## Ba2HfNbTe6 [P21]
r2SCAN results
net magnetization: 0.0 μB/atom

## NaLuZnWO6 [P21]
r2SCANh results
net magnetization: 0.0 μB/atom

## In2SnO5 [Cc]
r2SCAN+rVV10 results
average volume per atom: 13 Å3/atom

## Mg4Si [P4/nmm]
r2SCAN results
average volume per atom: 22 Å3/atom

## VMn [Pm-3m]
OFR2 results
net magnetization: 0.0 μB/atom

## Nb10Mo2Sb4H [P-4m2]
r2SCAN results
net magnetization: 0.0 μB/atom

## InSnGeN3 [Pmn21], no spin
r2SCAN+rVV10 results
average volume per atom: 15 Å3/atom

## LiMnSi [P4/nmm]
r2SCAN results
enthalpy of formation: -0.2 eV/atom

## CaC2 [P-1]
r2SCAN results
incompressibility: 75 GPa
measured: CaC2 (CaC2-I, tetragonal, I4/mmm): bulk modulus 62 GPa (powder, in situ high-pressure XRD)

## AgInS2 [R-3m]
r2SCAN, Reuss's bound at 300 K results
BR (300 K, r2SCAN): 69.1 GPa
measured: AgInS2 (chalcopyrite, I-42d): bulk modulus 54.1 GPa

## Ni2Mo2Cl11 [P-1]
r2SCAN+U+rVV10 results
average volume per atom: 24 Å3/atom

## SrAlO2F [P-421m]
r2SCAN results
calculated minimum direct energy gap: 4.20 eV